Computed values

According to PBEsol, tetragonal Zn₂SeTe (P-4m2) has a theoretical minimum direct band gap of 0.904 eV. Measurements on ZnSe0.5Te0.5 (alloy, F-43m) find a band gap of 2.12 eV.
At the LDA (VWN) level, rutile tin(IV) oxide (initially in the rutile phase) shows a theoretical minimum direct band gap of 0.831 eV. Measurements on it find a band gap of 3.6 eV (tetragonal).
At the r2SCAN level, w-boron nitride (P = 16 GPa) shows a theoretical minimum direct band gap of 9.147 eV. In experiments on BN (hexagonal (h-BN), P63/mmc), the smallest direct gap is 6.45 eV (film, doped, 300 K, photocurrent excitation spectroscopy).
At the PBE level, 3C-carborundum ([001] axis strained uniaxially by -2%) shows a theoretical minimum direct band gap of 4.519 eV. In the lab, unstrained SiC (3C, F-43m) shows a smallest direct gap of 6.0 eV (298 K).
According to PBEsol, rock-salt NaCl (Fm-3m) has a theoretical minimum direct band gap of 4.995 eV. As measured, it has a band gap of 9.1 eV.
According to HSE06@PBE, tetragonal AlGaSb₂ (P-4m2) (+2.4% isotropic strain within the (001) plane) has a theoretical minimum direct band gap of 0.726 eV.
At the HSE06@PBE level, zinc-blende cadmium monosulfide ([111] axis strained uniaxially by +2.4%) shows a theoretical minimum direct band gap of 1.948 eV. Measurements on unstrained CdS (F-43m) find a band gap of 2.5 eV.
According to HSE06, rock-salt lead monotelluride (P = 3 GPa) has a theoretical minimum direct band gap of 0.930 eV. In experiments on PbTe (rocksalt, Fm-3m) at ambient pressure, the smallest direct gap is 0.32 eV (300 K).
At the PBEsol level, vacancy-ordered double perovskite caesium hexachloroplumbate(IV) shows a theoretical minimum direct band gap of 1.356 eV.
According to GW (G0W0 from PBE), cubic PtZrGe (F-43m) has a theoretical minimum direct band gap of 2.433 eV.
According to HSE06@PBE, tetragonal AlGaN₂ (P-4m2) has a theoretical minimum direct band gap of 4.082 eV.
At the r2SCAN+D3(BJ) level, rock-salt sodium bromide ([001] axis strained uniaxially by +1%) shows a theoretical minimum direct band gap of 5.053 eV. In experiments on unstrained NaBr (Fm-3m), the band gap is 7.7 eV (single crystal).
According to HSE06@PBE, rhombohedral ZnSiN₂ (zinc silicon nitride) (R3m) (-3% isotropic strain within the (0001) plane) has a theoretical minimum direct band gap of 2.408 eV.
According to RPBE+D3, MgZn2O3 (I-4m2) (+4.5% uniaxial strain along [001], other dimensions held) has a theoretical minimum direct band gap of 1.348 eV. Measurements on MgZn2O3 (alloy, P63mc) find a band gap of 3.99 eV (film, optical transmission).
At the HSE06@PBE level, cubic KTaO₃ (potassium metatantalate) (Pm-3m) (+2% isotropic strain within the (001) plane) shows a theoretical minimum direct band gap of 4.444 eV. As measured, unstrained KTaO3 (Pm-3m) has a smallest direct gap of 4.15 eV (295 K, spectroscopic ellipsometry).
According to HSE06@PBE, ilmenite-type magnesium metastannate has a theoretical minimum direct band gap of 4.583 eV.
According to HSE06@PBE, YAlN2 (P3m1) (on the lattice of InAlN2) has a theoretical minimum direct band gap of 3.892 eV.
According to PBE, tetragonal InScN₂ (P-4m2) (+2.4% [001] uniaxial strain, lateral dimensions fixed) has a theoretical minimum direct band gap of 1.715 eV.
At the r2SCAN level, trigonal ZnMgTe₂ (P3m1) shows a theoretical minimum direct band gap of 1.829 eV.
At the HSEsol level, orthorhombic GaIn₂N₃ (Immm) shows a theoretical minimum direct band gap of 1.562 eV.
According to HSE06, cubic antiperovskite Ca₃NSb ([001] axis strained uniaxially by +3.6%) has a theoretical minimum direct band gap of 1.018 eV.
At the HSE06@PBE level, NaCl-type calcium monosulfide (P = 3 GPa) shows a theoretical minimum direct band gap of 4.318 eV. Measurements on CaS (NaCl type, Fm-3m) at ambient pressure find a smallest direct gap of 5.34 eV (single crystal, 2 K, direct gap at X point).
At the GW (G0W0 from PBE) level, cubic PtTiSi (F-43m) shows a theoretical minimum direct band gap of 2.349 eV.
At the r2SCAN level, cubic RhNaRb₂F₆ (Fm-3m) (at the lattice parameters of K₂NaRhF₆) shows a theoretical minimum direct band gap of 2.620 eV.